Formula & Symmetry & System & Theory & Remark & Result & measured \\
\hline
NbCo$_{4}$Pt & F$\bar{4}$3m & - & PET-OMat-S (machine-learned potential) & - & bulk modulus 193 GPa & - \\
MgLa$_{3}$N & Pmmm & -3% biaxial strain in the (010) plane, other dimensions held & HSE06 hybrid DFT & - & electronic density of states near the Fermi level (within about 0.2 eV) 0.818 states/eV per atom; strain-induced change in total energy 14.32 meV per atom; mean biaxial stress (tension positive) -2.802 GPa & - \\
ZnO2 & I41/amd & - & DFT-LDA & doubtful: it includes the strain energy of another functional's geometry & relative energy E$_{rel}$ (reference: Pa$\bar{3}$ structure) 571.4 meV per atom & - \\
La$_{2}$Y$_{3}$ScO$_{9}$ & P3m1 & - & r2SCAN meta-GGA & - & heat of formation -3.76 eV/atom & - \\
Cd$_{6}$Se$_{5}$Te & C2/m & at 2 GPa & r2SCAN meta-GGA & - & lattice parameter a 17.62 Å; b 4.028 Å; lattice constant c 8.098 Å; density 7.106 g/cm^3; average nearest-neighbor distance ⟨d$_{NN}$⟩ 2.797 Å; ⟨d$_{NN}$⟩ (Cd site, 6-fold coordination) 2.857 Å & - \\
ordered Sr$_{0.5}$Ca$_{0.5}$O & R$\bar{3}$m & -2% biaxial strain in the (0001) plane & r2SCAN meta-GGA & - & atomic volume 15.1 Å³ per atom & - \\
C$_{20}$H$_{17}$ClN$_{2}$O$_{4}$ & P1 & at 4 GPa & rVV10 & - & atomic volume 8.3 Å³ per atom & C20H17ClN2O4 (P1) at ambient pressure: volume = 10.29 Å³/atom (296 K, diffraction) \\
HgLi2AcBi2 & P-3m1 & - & SevenNet-0 (machine-learned potential) & without LO-TO splitting & highest-frequency Γ mode without LO–TO splitting 222 cm^-1 & - \\
UPt$_{2}$Sn & P6$_{3}$/mmc & - & HSE06 hybrid DFT & - & calculated energy gap 0.00 eV & band gap = 0 eV (ZrPt2Al type, a metal, no gap) \\
1T-titanium diselenide & P$\bar{3}$m1 & -0.75% uniaxial strain along [1-100] & HSE06+D3(BJ) & - & electronic density of states near the Fermi level (within about 0.2 eV) 0.097 states/eV per atom & - \\
Cu$_{3}$Ag & Pmmn & - & MS-PBEl & - & electronic density of states near the Fermi level (within about 0.2 eV) 0.331 states/eV per atom & - \\
Y$_{2}$Co$_{5}$Sb$_{2}$ & P4/mmm & - & PBEsol+DMFT & - & highest long-lived on-site d-electron moment in the paramagnetic (PM) phase 1.060 μ_B; largest instantaneous d-shell moment m$_{inst}$ 1.645 μ_B; quasiparticle mass enhancement 1/Z 2.207 & - \\
Pd$_{4}$CoNiIn$_{6}$ & I4/mmm & - & DFT (PBEsol) & - & total magnetic moment per atom 0.06 μB per atom & - \\
lanthanum arsenate (LaAsO$_{4}$) & I4$_{1}$/amd & on the lattice of LaVO4 & MACE-MPA-0 (machine-learned potential) & - & bulk modulus 102 GPa & - \\
BaSr$_{2}$MgBi$_{2}$O & I4mm & - & DFT (PBEsol) & - & electronic density of states near the Fermi level (within about 0.2 eV) 0.061 states/eV per atom & - \\
NbSnS$_{3}$Se & P3m1 & on the lattice of NbPtS3Se & optB86b-vdW & - & electronic density of states near the Fermi level (within about 0.2 eV) 0.355 states/eV per atom & - \\
Zn2SeTe & P3m1 & - & DFT (PBEsol) & - & calculated energy gap 0.43 eV & ZnSe0.5Te0.5 (alloy, F-43m): band gap = 2.12 eV \\
PtZn$_{3}$ & I4/mmm & - & vdW-DF-cx & - & heat of formation -0.40 eV/atom & - \\
orthorhombic ZnSiN2 & Pna21 & - & HSE06@PBE & - & calculated direct gap E$_{g}$,dir 5.204 eV & - \\
Ca$_{2}$RhPt$_{3}$ & R$\bar{3}$m & - & DFT-LDA & - & electronic density of states near the Fermi level (within about 0.2 eV) 0.387 states/eV per atom & - \\
CdBH$_{5}$ & C2/c & - & HSE06 hybrid DFT & - & atomic volume 10.5 Å³ per atom & - \\
SrSc$_{2}$S$_{4}$ & I422 & - & DFT (PBEsol) & - & heat of formation -1.77 eV/atom & - \\
BaCu2O2 & I41/amd & +3% biaxial strain in the (001) plane, other dimensions held & r2SCAN meta-GGA & - & strain-induced change in total energy 11.38 meV per atom; mean biaxial stress (tension positive) 3.780 GPa & - \\
C5H5ClIN & P21/m & -2.25% uniaxial strain along [001] & MACE-MPA-0+D3(BJ) (machine-learned potential) & doubtful: it relaxed to a cell whose proportions differ from the given one's by over 8% & atomic volume 14.6 Å³ per atom & unstrained C5H5ClIN (P21/m): volume = 14.63 Å³/atom (295 K, diffraction) \\